- wolfram (W): PBEsol a-axis lattice constant 3.154 Å [measured: a = 3.158 Å (bcc, 298 K)]
- α-gallium(III) arsenate: LAK enthalpy of formation -1.71 eV per atom [measured: formation enthalpy -240.6 kcal/mol (298 K)]
- rock-salt PbTe (space group Fm-3m): BEEF-vdW (remark: negative for an imaginary frequency, though too near zero to be told from a real one; without LO-TO splitting) maximum zone-center phonon frequency (no LO-TO splitting) -13 cm⁻¹ [measured: highest zone-centre phonon 31.46 cm⁻¹ (rocksalt, 296 K, inelastic neutron scattering)]
- Ag5IO6 (space group R-3c): r²SCAN a-axis lattice constant 5.889 Å, c 32.604 Å [measured: a = 5.937, c = 32.147 Å (diffraction)]
- VAu2 (space group Cmcm): HSE06, corrected for spin-orbit coupling enthalpy of formation -0.33 eV per atom
- TaNi3 (space group P21/m): LAK a-axis lattice constant 4.568 Å, b-axis lattice constant 5.155 Å, c 8.680 Å, angle between the a and c axes 100.86 ° [measured: a = 4.532, b = 5.125, c = 8.632 Å (quoted cell, on the paper's own axes)]
- K2AgIn3Se6 (space group C2/c): HSE06+D3 a-axis lattice constant 11.524 Å, b-axis lattice constant 11.522 Å, c 21.058 Å, angle between the a and c axes 98.09 °
- rutile-type manganous fluoride, DFT+U geometry obtained with the r2SCAN functional: HSE06 calculated band gap 4.78 eV [measured: band gap 9.0 eV (rutile)]
- α-BaZn2As2 (space group Pnma): r2SCAN+D4 calculated band gap 0.52 eV [measured: BaZn2As2 (tetragonal ThCr2Si2-type (beta), I4/mmm): band gap 0.23 eV (ceramic, four-probe dc conductivity)]
- Fe7C3 (space group Pnma): MS2 magnetization M 1.36 Bohr magnetons per atom
- yttrium hypocarbide electride (space group R-3m): r²SCAN cohesive energy 5.70 eV per atom
- TlBiS2 (space group R-3m): r2SCAN+rVV10 a-axis lattice constant 4.095 Å, c 22.098 Å [measured: a = 4.104, c = 21.93 Å (X-ray diffraction)]
- Ti<sub>2</sub>InC MAX phase: revPBE stiffness matrix element C33 231 GPa, stiffness matrix element C44 81.1 GPa, stiffness matrix element C66 105 GPa
- monoclinic nickel tungsten oxide, DFT+U geometry obtained with the r2SCAN functional: G0W0 from r2SCAN+U with spin-orbit coupling calculated band gap 4.12 eV [measured: band gap 3.0 eV (monoclinic wolframite, powder, 300 K, optical absorption)]
- ThCr2Si2-type BaPd<sub>2</sub>As<sub>2</sub>: MS2 enthalpy of formation -0.78 eV per atom
- orthorhombic tritantalum pentanitride: revPBE enthalpy of formation -0.90 eV per atom [measured: formation enthalpy -849.8 kJ/mol (powder, high-temperature oxide melt drop solution calorimetry)]
- ferroelectric LiNbO3 (space group R3c): vdW-DF-cx B<sub>0</sub> 115 GPa [measured: bulk modulus 115.4 GPa (single crystal, 298 K, constant E, Reuss value from measured single-crystal elastic constants)]
- rhombohedral chromic fluoride (CrF<sub>3</sub>) (space group R-3c): LDA a-axis lattice constant 4.806 Å, c 13.031 Å [measured: a = 4.986, c = 13.214 Å (time-of-flight neutron powder diffraction)]
- orthorhombic CeNiC<sub>2</sub> (space group Amm2): vdW-DF2 a-axis lattice constant 3.975 Å, b-axis lattice constant 4.628 Å, c 6.302 Å [measured: a = 3.875, b = 4.548, c = 6.16 Å (orthorhombic CeNiC2-type, 300 K, Amm2 setting, powder XRD, on the paper's own axes)]
- AlB2-type zirconium boride (space group P6/mmm): rev-vdW-DF2 a-axis lattice constant 3.164 Å, c 3.538 Å [measured: a = 3.16, c = 3.53 Å (AlB2 type, approximate)]
- alpha-As2Te3 (space group C2/m): AM05 calculated smallest valence-to-conduction band separation at the same k-point 0.51 eV [measured: band gap 1.0 eV (monoclinic, 0 K)]
- K2SiO3 (space group P21/c): BEEF-vdW, with its ensemble's spread enthalpy of formation -2.36 eV per atom [measured: K2SiO3 (phase not stated): formation enthalpy -1548.1 kJ/mol (single crystal, 298.15 K, HF solution calorimetry)]
- orthorhombic hexacarbonylchromium(0) (CrC<sub>6</sub>O<sub>6</sub>) (space group Pnma): B3LYP (remark: it relaxed far from the starting structure) enthalpy of formation -0.83 eV per atom
- rhombohedral aluminum trihydride (AlH<sub>3</sub>) (space group R-3c): B3LYP enthalpy of formation -0.16 eV per atom [measured: formation enthalpy -11 kJ/mol]
- cubic germanium(II) telluride (space group Fm-3m): r2SCAN, corrected for spin-orbit coupling enthalpy of formation 0.01 eV per atom [measured: GeTe (R3m): formation enthalpy -49.5 kJ/mol, or -0.2565 eV/atom (powder, 298 K)]
- vacancy-ordered double perovskite cesium hexabromotellurate(IV) (space group Fm-3m): HSEsol calculated smallest valence-to-conduction band separation at the same k-point 2.87 eV
- tetragonal barium manganese arsenide (BaMn<sub>2</sub>As<sub>2</sub>) (space group I4/mmm): r2SCAN+D3 longitudinal velocity of sound 4.06 km s⁻¹, transverse sound velocity v<sub>t</sub> 2.36 km s⁻¹, Debye temperature 272 K [measured: Debye temperature 246 K (tetragonal ThCr2Si2-type, calorimetric, low-temperature heat capacity)]
- cubic rubidium hexabromostannate(IV), based on the r²SCAN-rVV10 crystal structure: GLLB-SC calculated band gap 2.65 eV
- gallium monoarsenide (GaAs): HSE06+D3 mean atomic volume 22.1 Å3/atom [measured: volume 22.59 Å³/atom (diffraction)]
- CrB-type niobium monoboride (space group Cmcm): HSEsol mean atomic volume 11.1 Å3/atom [measured: volume 11.39 Å³/atom (diffraction)]
- monoclinic Na<sub>2</sub>In<sub>2</sub>GeSe<sub>6</sub> (space group Cc): BEEF-vdW a-axis lattice constant 12.986 Å, b-axis lattice constant 8.342 Å, c 13.204 Å, angle between the a and c axes 108.70 °
- orthorhombic CsGeB<sub>3</sub>O<sub>7</sub> (space group Pna2<sub>1</sub>), single point on the r2SCAN geometry: G0W0 from r2SCAN calculated band gap 8.30 eV [measured: band gap 5.76 eV]